DFT results

Hg$_5$S$_2$Se$_3$ (#44) was studied in PBEsol, where its formation energy equals -0.2 eV per atom.
Cs$_4$BeP$_2$ (#166) was studied in HSE06, where its formation energy equals -0.4 eV per atom.
Sc3Ni6ZnIn2 (Immm) was studied in TM (remark: doubtful: it includes the strain energy of another functional's geometry), where its formation energy equals -0.4 eV per atom.
Within HSE06, EuCu$_2$Sn$_2$ (#12) is found to have a formation energy of -0.4 eV per atom.
Sr$_2$SnSe$_3$ (#164) was studied in AM05, where its formation energy equals -1.5 eV per atom.
Cs$_2$TeI$_4$ (#139) was studied in HSE06, where its formation energy equals -1.1 eV per atom.
Within HSE06, Ti$_2$PtPdCu$_2$Al$_2$ (#115) (remark: doubtful: it includes the strain energy of another functional's geometry) is found to have a formation energy of -0.7 eV per atom.
Within LDA, La$_3$CAs (#221) is found to have a formation energy of -0.4 eV per atom.
Hf$_3$MoC$_4$ (#65) was studied in r2SCAN+rVV10, where its formation energy equals -0.9 eV per atom.
Within LDA, CdP$_2$ (#98) is found to have a formation energy of -0.1 eV per atom.
AuIn$_2$Sn (#119) was studied in PET-OMat-S (machine-learned potential), where its formation energy equals 0.0 eV per atom.
Within HSE06, CaCu$_2$O$_3$ (#59) is found to have a formation energy of -1.3 eV per atom.
marcasite-type NiSe$_2$ (#58) was studied in WC (remark: doubtful: it includes the strain energy of another functional's geometry), where its formation energy equals -0.3 eV per atom. In the lab, NiSe2 (Pa-3) shows a formation enthalpy of -109 kJ/mol (give or take 0.044, at 298 K).
Within HSE06, ZnPt$_2$In (#63) is found to have a formation energy of -0.6 eV per atom.
Ga$_4$Al$_2$BSb$_7$ (#160) was studied in PET-OMAD-S (machine-learned potential), where its formation energy equals 0.0 eV per atom.
Within PBEsol, spinel Hf$_3$N$_4$ is found to have a formation energy of -1.7 eV per atom.
Within rev-vdW-DF2, BSe (R-3m) is found to have a formation energy of -0.2 eV per atom.
Within PBEsol, Ge$_5$S$_4$Se (#139) is found to have a formation energy of -0.3 eV per atom.
LaCu2In3 (P6/mmm) was studied in LDA, where its formation energy equals -0.3 eV per atom.
Within PBEsol, In$_2$Al$_3$N$_5$ (#119) is found to have a formation energy of -0.8 eV per atom.
Pt3STe4Se (R3) was studied in r2SCAN+D3(BJ), where its formation energy equals -0.4 eV per atom.
Within GAM, La$_4$SnPb$_3$O$_4$ (#107) is found to have a formation energy of -1.9 eV per atom.
TaSi$_2$ (#63) was studied in PET-OMat-S (machine-learned potential), where its formation energy equals -0.3 eV per atom. When TaSi2 (C40, P6222) is measured, the formation enthalpy is -28 kcal/mol.
Within PET-OMat-S+D3(BJ) (machine-learned potential), Na4Ag2Br5Cl (Cmmm) is found to have a formation energy of -1.4 eV per atom.
Within AM05, BaCaSiS$_4$ (#11) (remark: doubtful: it includes the strain energy of another functional's geometry) is found to have a formation energy of -1.6 eV per atom.
Within RPA@r2SCAN, Nb$_2$MoPt (#225) is found to have a formation energy of -0.2 eV per atom.
Within RPA@r2SCAN, AlB$_2$ (#191) is found to have a formation energy of -0.1 eV per atom. Measurements on it find a formation enthalpy of -67 kJ/mol, or -0.231 eV/atom (hexagonal).
Ba$_2$Se$_3$S (#1) was studied in r2SCAN, where its formation energy equals -1.6 eV per atom.
chalcopyrite CdGeP$_2$ was studied in r2SCAN, where its formation energy equals -0.2 eV per atom. Experiment gives it a formation enthalpy of -97.2 kJ/mol.
Within PBEsol, BaAlZn$_2$ (#225) is found to have a formation energy of 0.0 eV per atom.
Within AM05, Nb2W3Ta4 (P-3m1) (remark: doubtful: it includes the strain energy of another functional's geometry) is found to have a formation energy of 0.0 eV per atom.
cinnabar (HgS) was studied in r2SCAN+D3(BJ) (remark: doubtful), where its formation energy equals -0.3 eV per atom. When it is measured, the formation enthalpy is -58.2 kJ/mol, or -0.302 eV/atom (α (cinnabar), 298 K).